GeSeSnTe (#26)
functional: rev-vdW-DF2
lattice constant a: 4.142 Å
cell parameter along the b axis: 4.732 Å
c-axis lattice parameter: 11.47 Å
ρ: 5.878 g/cm3
⟨d_NN⟩: 2.728 Å
average nearest-neighbor distance around Se (CN = 3): 2.707 Å

AgCo2Pd (#187), superlattice with a 3 + 3 repeat
functional: PET-OMat-S (machine-learned potential)
E_form: 0.27 eV atom⁻¹

AlGaNP (#6), superlattice with a 1 + 1 repeat
functional: PET-MAD-S 1.6 (machine-learned potential)
bulk elastic modulus: 115 GPa

Sb2Se2Te, sheet
functional: PET-OMAD-S+D3(BJ) (machine-learned potential)
E_form: -0.05 eV atom⁻¹

NbS2, sheet, double layer, interlayer rotation 180°, S–S eclipsed across the interface
functional: DFT (LDA)
mean density of states in a window of roughly ±0.2 eV centred on E_F: 0.564 states/eV per atom

PtS2, sheet, two layers, parallel, S over S
functional: PBE+D3(BJ)
lattice constant a: 3.536 Å
⟨d_NN⟩: 2.389 Å
separation of the outermost nuclei along the surface normal: 8.458 Å
center-to-center interlayer distance: 5.976 Å

Be8CdCu2Mg (#115), superlattice with a 1 + 1 repeat
functional: DFT-PBEsol
remark: doubtful
mean density of states in a window of roughly ±0.4 eV centred on E_F: 0.189 states/eV per atom

CaCl2, sheet
functional: optB88-vdW
electron affinity χ: 2.61 eV

NTi (#194)
functional: DFT-PBE
atomic volume: 9.6 Å3/atom
observed: NTi (Fm-3m): volume 9.51 Å³/atom (diffraction)

BrPZn2, sheet, parallel-stacked bilayer, Br on top of Zn
functional: PBE+D3(BJ)
lattice constant a: 3.980 Å
⟨d_NN⟩: 2.363 Å
separation of the outermost nuclei along the surface normal: 10.44 Å
center-to-center interlayer distance: 6.814 Å

C2Ta2TiV (#6)
functional: optB88-vdW
computed band gap: 0.00 eV

S2Sn, sheet
functional: hybrid DFT (HSE06)
computed band gap: 2.43 eV

AsGa3Sb2 (#115)
functional: DFT-PBE
atomic volume: 28.4 Å3/atom

B4CoFe2Ni (#25), superlattice with a 1 + 1 repeat
functional: DFT-PBEsol
atomic volume: 7.7 Å3/atom

CHf2NTi2 (#119), superlattice with a 1 + 1 repeat
functional: MACE-MPA-0 (machine-learned potential)
elastic stiffness constant C44: 92.38 GPa
highest Gamma-point phonon wavenumber of the calculated cell: 585.1 cm^-1

SeTeW, sheet, bilayer, 180° twist, Te above a hollow site
functional: optB86b-vdW
remark: doubtful
electron affinity χ: 4.55 eV